First-principles data

* ordered GaAs0.75Sb0.25 (space group Amm2, no. 38): GGA-PBEsol (remark: doubtful) elastic-constant Debye temperature T_D 303.1 K
* hcp iron (space group P6_3/mmc, no. 194): GGA-PBE (remark: doubtful) elastic-constant Debye temperature T_D 681.0 K; vs experiment: Fe (Im-3m): Debye temperature = 460 K (298 K, calorimetric, from heat capacity)
* MgZnO2 (space group P3m1): SevenNet-l3i5 (machine-learned potential) elastic-constant Debye temperature T_D 467.6 K
* 4H-silicon: DFT-LDA elastic-constant Debye temperature T_D 639.2 K; vs experiment: Si (Fd-3m): Debye temperature = 636 K (calorimetric, near 0 K, from T^3 law)
* ZrSiO4 (space group Cmmm): GGA-PBE elastic-constant Debye temperature T_D 758.4 K; vs experiment: ZrSiO4 (I41/amd): Debye temperature = 718 K (single crystal, from elastic constants, mean sound speed from measured single-crystal elastic constants)
* C1 Na2 Se1 Zn2 (space group P4mm, no. 99): GGA-PBEsol elastic-constant Debye temperature T_D 282.9 K
* ordered Sn1.5Ge0.5C (space group C222_1, no. 20): MACE-MPA-0 (machine-learned potential) elastic-constant Debye temperature T_D 292.6 K
* Ga1 In2 N3 (space group I4/mmm, no. 139), at the lattice parameters of Sc2GaN3: GGA-PBEsol elastic-constant Debye temperature T_D 605.2 K
* BeZn3S4 (space group P3m1): GGA-PBEsol elastic-constant Debye temperature T_D 397.2 K
* ordered Si0.75Ge0.25 (space group P-4m2, no. 115): r²SCAN elastic-constant Debye temperature T_D 547.0 K
* MgGeN2 (magnesium germanium nitride) (space group R-3m, no. 166): GGA-PBEsol elastic-constant Debye temperature T_D 819.9 K
* C1 N1 Ta1 Ti1 (space group P4/mmm, no. 123): GGA-PBEsol elastic-constant Debye temperature T_D 691.9 K
* Al1 O6 Pb2 Ta1 (space group P4/mmm, no. 123): r²SCAN elastic-constant Debye temperature T_D 498.5 K
* Al1 B1 Ga2 Sb4 (space group Cm, no. 8): MACE-MPA-0 (machine-learned potential) elastic-constant Debye temperature T_D 244.7 K
* Ba2AlTaO6 (barium aluminum tantalate) (space group Fm-3m, no. 225): GGA-PBEsol elastic-constant Debye temperature T_D 528.6 K
* Bi1 Ga2 O6 Sc1 (space group R3, no. 146): GGA-PBE elastic-constant Debye temperature T_D 427.4 K
* Hg1 S6 Zn5 (space group P3m1, no. 156): DFT-LDA elastic-constant Debye temperature T_D 309.1 K
* ordered Ga0.5Al0.5Sb (space group Pmn2_1, no. 31): MACE-MPA-0+D3(BJ) (machine-learned potential) elastic-constant Debye temperature T_D 249.8 K
* Ge1 O4 Zr1 (space group Pc, no. 7): GGA-PBEsol elastic-constant Debye temperature T_D 578.9 K
* As2 B1 Ga1 (space group P-4m2, no. 115): GGA-PBE elastic-constant Debye temperature T_D 438.4 K
* As5 B6 N1 (space group P31m, no. 157): GFN1-xTB (tight binding) elastic-constant Debye temperature T_D 765.7 K
* Cd2 Hf1 O6 Sn1 (space group R3, no. 146): GGA-PBE elastic-constant Debye temperature T_D 429.0 K
* Ba2 Ga1 O6 Ta1 (space group Fm-3m, no. 225): GGA-PBEsol elastic-constant Debye temperature T_D 476.7 K
* B1 In1 N2 (space group P-4m2, no. 115): GGA-PBEsol elastic-constant Debye temperature T_D 650.4 K
* Al2 Co1 (space group P4/mmm, no. 123): MACE-MPA-0 (machine-learned potential) elastic-constant Debye temperature T_D 569.5 K
* Lu2 O7 Pb2 (space group C2/m, no. 12): GGA-PBEsol elastic-constant Debye temperature T_D 227.6 K
* As1 In4 P2 Sb1 (space group Pm, no. 6): PET-OMat-S+D3(BJ) (machine-learned potential) elastic-constant Debye temperature T_D 237.8 K
* Al1 Ga3 P3 Sb1 (space group Amm2, no. 38): DFT-LDA elastic-constant Debye temperature T_D 388.2 K
* Ag3 Zn1 (space group Cmmm, no. 65): GGA-PBE elastic-constant Debye temperature T_D 220.7 K
* GaAs (space group P63/mmc): GFN1-xTB (tight binding) elastic-constant Debye temperature T_D 199.2 K; vs experiment: GaAs (F-43m): Debye temperature = 362 K (273.2 K, calorimetric)
* Ni (nickel): GGA-PBE elastic-constant Debye temperature T_D 491.7 K; vs experiment: Debye temperature = 375 K (coarse-grained)
* LiFeO2 (lithium iron(III) oxide) (space group C2/m, no. 12): SevenNet-0 (machine-learned potential) (remark: doubtful: it relaxed to a cell whose proportions differ from the given one's by over 8%) elastic-constant Debye temperature T_D 559.0 K; vs experiment: LiFeO2 (alloy, Fm-3m): Debye temperature = 592 K (calorimetric, T³ term of low-temperature heat capacity)